DFT results

Experiment gives Si0.5Ge0.5 (alloy, amorphous) an optical gap of 1.45 eV (film, hydrogenated a-Si,Ge:H, about 50 at.% Ge, glow discharge, Tauc plot). HSE06@PBE gives SiGe (Pmma) a calculated maximum gap around the Fermi energy of 0.917 eV and a calculated energy gap between occupied and unoccupied states of 0.917 eV. DFT-PBE gives the (11-20) surface of CdZnO2 (P3m1) (3.4 Å film) a valence band maximum below the vacuum level of 5.87 eV. RPBE predicts that a sheet of titanium disulfide (TiS<sub>2</sub>) (P-3m1) (5 layers) has a workfunction of 5.72 eV. DFT-PBEsol gives a silicon dopant on a germanium site (site 1 of 2) in Mn<sub>6</sub>Ni<sub>16</sub>Ge<sub>7</sub> (Fm-3m) (1 in 7) a lattice constant a of 11.14 Å, a ⟨d<sub>NN</sub>⟩ (dopant site, 8-fold coordination) of 2.247 Å and a change in cell volume per atom of -0.957 %. Stillinger-Weber (force field) predicts that Cd<sub>2</sub>ZnTe<sub>3</sub> (C2) has an average volume per atom of 32.0 Å^3/atom. DFT (LDA) predicts that C substituting for N (next to 1 Ge and 2 Si) in GeSi5N8 (I-4) (1 in 16) has a calculated maximum gap around the Fermi energy of 2.243 eV and a calculated energy gap between occupied and unoccupied states of 0.671 eV. In the lab, MgZn2O3 (alloy, P63mc) shows a band gap of 3.99 eV (film, optical transmission). B3LYP gives a neutral zinc vacancy (site 1 of 2) in MgZn<sub>2</sub>O<sub>3</sub> (P6<sub>3</sub>mc) (48-atom cell) a calculated maximum gap around the Fermi energy of 2.199 eV, a calculated energy gap between occupied and unoccupied states of 0.820 eV, a M<sub>tot</sub> per cell of 2 μB and a largest on-site spin moment of 0.486 μB. r2SCAN+rVV10 gives the (0001) surface of Au2Ag (P-3m1) (14.1 Å film) (remark: doubtful: it includes the strain energy of another functional's geometry) a surface energy of 1.04 J/m2. DFT-PBEsol gives a (110) film of europium monoxide (EuO) (about 9 Å thick, with Ce for the outermost Eu) a density of electronic states g(E) within roughly 0.2 eV on either side of the Fermi level of 1.687 states/eV per atom, a spin polarization ratio near the Fermi energy of 82.91 % and a largest on-site spin moment of 6.526 μB. optB88-vdW gives a sheet of zirconium monochloride (ZrCl) (R-3m) (3 layers) (remark: doubtful) a density of electronic states g(E) within roughly 0.2 eV on either side of the Fermi level of 0.233 states/eV per atom. DFT-PBEsol gives a substitutional zinc impurity in a sheet of phosphorus (P) (1 in 32) a workfunction of 5.65 eV. PET-OMAD-S (machine-learned potential) gives a substitutional tin impurity in aluminum (Al) (Fm-3m) (1 in 27) a substitutional energy of 0.69 eV. PET-OMat-S+D3(BJ) (machine-learned potential) gives a neutral Cu vacancy in BiCuSeO (P4/nmm) (32-atom cell, from the pure elements) a ΔE<sub>f</sub> of 0.17 eV. DFT (LDA) gives W<sub>2</sub>MoSi<sub>6</sub>(001) surface (C222) (13.2 Å film) a workfunction of 4.53 eV. DFT (LDA) gives orthorhombic calcium zirconate(100) surface (Pnma) (5.8 Å film) an electron affinity of 1.95 eV. DFT-PBE gives a neutral gold-on-indium antisite defect in Au<sub>2</sub>InGa<sub>2</sub> (P6<sub>3</sub>/mmc) (30-atom cell) a density of electronic states g(E) within roughly 0.4 eV on either side of the Fermi level of 0.377 states/eV per atom. DFT-PBEsol gives a neutral Ag vacancy in B2 ScAg (Pm-3m) (32-atom cell) a density of electronic states g(E) within roughly 0.4 eV on either side of the Fermi level of 1.002 states/eV per atom. SevenNet-0 (machine-learned potential) gives BaMg<sub>2</sub>Pb<sub>2</sub>(100) surface (P4/nmm) (9.9 Å film) a surface energy of 0.37 J/m2. PBEsol+U predicts that a nitrogen dopant on an oxygen site (next to 2 Zr) in PZT 50/50 (Pb<sub>2</sub>ZrTiO<sub>6</sub>) (Pmm2) (8.33% N) has a M<sub>tot</sub> per cell of 0.926 μB and a largest on-site spin moment of 0.490 μB. revPBE predicts that NiCuSi(110) surface (F-43m) (7.6 Å film) has a surface energy of 1.33 J/m2. DFT-PBE predicts that the (11-20) surface of NaNbO3 (R3c) (10.8 Å film) has an electron affinity of 3.86 eV. PBEsol+D3 gives MgCdCl4 (C2/m) an E<sub>form</sub> of -1.65 eV/atom. DFT-r2SCAN gives Ag substituting for Co in CoAl2O4 (Fd-3m) (1 in 8) (remark: doubtful: the moment doesn't fit the electron count, so bands are partly filled on this k-mesh) a M<sub>tot</sub> per cell of 2.533 μB and a largest on-site spin moment of 2.530 μB. DFT-PBE predicts that monoclinic copper(II) fluoride(010) surface (4.6 Å film) (remark: doubtful) has a workfunction of 7.25 eV.